gallium-III by PBEsol -> a-axis length 2.823 Å, c 4.451 Å, density 6.529 g/cm³, average nearest-neighbour interatomic distance 2.823 Å [experiment: Ga (Cmce): density = 5.904 g/cm³ (near STP)]
2Ha-tantalum diselenide, under uniaxial strain of -0.8% in the [1-100] direction by r²SCAN+D3(BJ) -> a-axis length 3.429 Å, c 12.98 Å, density 8.467 g/cm³, average nearest-neighbour interatomic distance 2.584 Å, shortest bond length from Se to its first coordination sphere 2.584 Å, maximum distance from Se to its first-shell neighbors 2.592 Å [experiment: unstrained TaSe2 (2H, P63/mmc): density = 8.66 g/cm³; unstrained TaSe2 (P63/mmc): a = 3.437, c = 12.8 Å (powder XRD)]
tetragonal Mg2NaKAs2 (space group P4mm) by r2SCAN -> a-axis length 4.474 Å, c 7.485 Å, density 2.887 g/cm³, average nearest-neighbour interatomic distance 2.895 Å
NiAs-type NiTe (space group P63/mmc) by PBEsol (remark: doubtful) -> a-axis length 3.971 Å [experiment: a = 3.96, c = 5.35 Å (293 K)]
monoclinic HgAg2SiS3Te (space group Cm) by HSE06 -> a-axis length 8.251 Å, b lattice parameter 8.031 Å, c 7.156 Å, density 5.633 g/cm³, average nearest-neighbour interatomic distance 2.345 Å, β (conventional cell) 123.8 °
rhombohedral NiRaBr6 (space group R-3m) by r2SCAN -> a-axis length 9.988 Å, c 8.325 Å, density 5.293 g/cm³, average nearest-neighbour interatomic distance 2.536 Å
tetragonal AlPd2Mg (space group P4/mmm) by r2SCAN -> a-axis length 3.044 Å, c 6.478 Å, density 7.309 g/cm³, average nearest-neighbour interatomic distance 2.653 Å, average nearest-neighbor distance around Pd (CN = 13) 2.823 Å
layered perovskite Ta2SrK2O7, at p = 6 GPa by r2SCAN -> a-axis length 3.935 Å, c 21.21 Å, density 6.468 g/cm³, average nearest-neighbour interatomic distance 2.103 Å, shortest bond length from K to its first coordination sphere 2.568 Å, maximum distance from K to its first-shell neighbors 2.966 Å [experiment: Ta2SrK2O7 (Ruddlesden-Popper type, I4/mmm) at ambient pressure: a = 3.977, c = 21.706 Å]
orthorhombic Al3Ni5 (space group Cmmm), +1% isotropic strain within the (010) plane by r2SCAN -> a-axis length 6.655 Å, b lattice parameter 7.313 Å, c 3.763 Å, density 6.791 g/cm³, average nearest-neighbour interatomic distance 2.436 Å, shortest bond length from Ni to its first coordination sphere 2.394 Å [experiment: unstrained Al3Ni5 (Cmmm): density = 6.7 g/cm³]
tetragonal InMn2AgTe4 (space group I-42m), -1.5% isotropic strain within the (001) plane by HSE06 -> a-axis length 6.371 Å, c 12.97 Å, density 5.315 g/cm³, average nearest-neighbour interatomic distance 2.764 Å, shortest bond length from In to its first coordination sphere 2.799 Å, maximum distance from In to its first-shell neighbors 2.799 Å
trigonal Al5GaSbAs5 (space group P3m1) by HSE06 -> a-axis length 4.064 Å, c 20.09 Å, density 4.050 g/cm³, average nearest-neighbour interatomic distance 2.481 Å, shortest bond length from Ga to its first coordination sphere 2.473 Å, maximum distance from Ga to its first-shell neighbors 2.485 Å
orthorhombic CdLaSi (space group Cmcm) by r2SCAN -> a-axis length 4.445 Å, b lattice parameter 7.706 Å, c 8.799 Å, density 6.158 g/cm³, average nearest-neighbour interatomic distance 2.838 Å, average nearest-neighbor distance around La (CN = 12) 3.381 Å
tetragonal SnMg3S4 (space group P4/mmm) by r2SCAN -> a-axis length 3.837 Å, c 10.69 Å, density 3.376 g/cm³, average nearest-neighbour interatomic distance 2.589 Å, shortest bond length from S to its first coordination sphere 2.530 Å, maximum distance from S to its first-shell neighbors 2.814 Å
Mn2Fe2PdPt (space group P2/m) by r2SCAN (remark: not the ground state) -> a-axis length 4.815 Å, b lattice parameter 2.751 Å, c 6.404 Å, average nearest-neighbor distance at the 12-coordinate Pt site 2.724 Å
hexagonal AlTi2 (space group P63/mmc) by r2SCAN -> a-axis length 4.543 Å, c 5.521 Å, density 4.129 g/cm³, average nearest-neighbour interatomic distance 2.669 Å
orthorhombic Zr2CaTeO8 (space group Cmmm) by HSE06 -> a-axis length 6.743 Å, b lattice parameter 6.876 Å, c 6.586 Å, density 5.200 g/cm³, average nearest-neighbour interatomic distance 1.980 Å, shortest bond length from Te to its first coordination sphere 1.907 Å
cubic GaCuPtMg (space group F-43m) by r2SCAN -> a-axis length 6.141 Å, density 10.12 g/cm³, average nearest-neighbour interatomic distance 2.659 Å
rhombohedral AgSiP (space group R3m) by r2SCAN -> a-axis length 3.477 Å, c 17.71 Å, density 4.486 g/cm³, average nearest-neighbour interatomic distance 2.317 Å
tetragonal PdRhTi4 (space group P4/mmm) by r2SCAN -> a-axis length 3.064 Å, c 9.953 Å, density 7.124 g/cm³, average nearest-neighbour interatomic distance 2.706 Å, shortest bond length from Pd to its first coordination sphere 2.729 Å, maximum distance from Pd to its first-shell neighbors 3.393 Å
4H-tin(IV) sulfide (space group P63mc), at p = 2 GPa by r²SCAN+D3(BJ) -> a-axis length 3.632 Å, c 11.41 Å, density 4.659 g/cm³, average nearest-neighbour interatomic distance 2.556 Å, shortest bond length from S to its first coordination sphere 2.555 Å, maximum distance from S to its first-shell neighbors 2.557 Å [experiment: SnS2 (berndtite-4H, P63mc) at ambient pressure: a = 3.65, c = 11.8 Å; SnS2 (α) at ambient pressure: density = 4.5 g/cm³]
monoclinic magnesium metastannate (space group P21/m), under uniaxial strain of -0.8% in the [010] direction by HSE06 -> a-axis length 5.407 Å, b lattice parameter 3.210 Å, c 7.840 Å, density 4.889 g/cm³, average nearest-neighbour interatomic distance 1.994 Å, shortest bond length from Sn to its first coordination sphere 2.002 Å
Au3Zn2Al (space group Cmmm), at 2.5 GPa by r2SCAN -> a-axis length 4.466 Å, b lattice parameter 13.41 Å, c 3.098 Å, density 13.40 g/cm³, average nearest-neighbour interatomic distance 2.697 Å, shortest bond length from Au to its first coordination sphere 2.675 Å
Sc4Ti2MgZnN2 (space group I4/mmm) by r2SCAN -> a-axis length 6.251 Å, c 8.360 Å, density 3.998 g/cm³, average nearest-neighbour interatomic distance 2.328 Å
rhombohedral PbB2HfSe6 (space group R-3) by r2SCAN -> a-axis length 6.489 Å, c 20.81 Å, density 5.784 g/cm³, average nearest-neighbour interatomic distance 2.134 Å, average nearest-neighbor distance around B (CN = 3) 1.950 Å
BaGeAs2O8 (space group C2/m) by r2SCAN -> a-axis length 8.106 Å, b lattice parameter 5.324 Å, c 7.813 Å, density 4.823 g/cm³, β (conventional cell) 94.98 °
monoclinic ZnCdMgTe2Se (space group C2) by r2SCAN -> a-axis length 6.208 Å, b lattice parameter 18.77 Å, c 6.205 Å, density 4.928 g/cm³, average nearest-neighbour interatomic distance 2.619 Å, β (conventional cell) 90.07 °
triclinic AlSnInSc (space group P-1) by r2SCAN -> a-axis length 4.243 Å, b lattice parameter 4.280 Å, c 4.698 Å, density 5.946 g/cm³, average nearest-neighbour interatomic distance 3.007 Å, average nearest-neighbor distance around Sn (CN = 12) 3.119 Å
tetragonal V2HfO4 (space group I41/amd) by r2SCAN -> a-axis length 6.604 Å, c 6.639 Å, density 7.901 g/cm³, average nearest-neighbour interatomic distance 2.090 Å
rhombohedral sodium gallate (space group R-3m), +3% isotropic strain within the (0001) plane by r2SCAN -> a-axis length 3.067 Å, c 15.73 Å, density 4.851 g/cm³, average nearest-neighbour interatomic distance 2.131 Å, shortest bond length from Na to its first coordination sphere 2.380 Å, maximum distance from Na to its first-shell neighbors 2.380 Å [experiment: unstrained NaGaO2 (β-NaFeO2 type, Pna21): density = 3.91 g/cm³]
Ga2AsSb (space group P-4m2), +1.5% biaxial strain in the (001) plane by r2SCAN -> a-axis length 4.242 Å, c 11.62 Å, density 5.337 g/cm³, average nearest-neighbour interatomic distance 2.557 Å, shortest bond length from Ga to its first coordination sphere 2.511 Å, maximum distance from Ga to its first-shell neighbors 2.632 Å
monoclinic LaRb3Cl6 (space group C2/m) by r2SCAN -> a-axis length 13.66 Å, b lattice parameter 8.031 Å, c 8.148 Å, density 2.703 g/cm³, average nearest-neighbour interatomic distance 2.934 Å, β (conventional cell) 123.3 °
tetragonal SnCo2Mn (space group P4/mmm) by r2SCAN -> a-axis length 4.129 Å, c 3.118 Å, density 9.106 g/cm³, average nearest-neighbour interatomic distance 2.587 Å, average nearest-neighbor distance around Co (CN = 14) 2.758 Å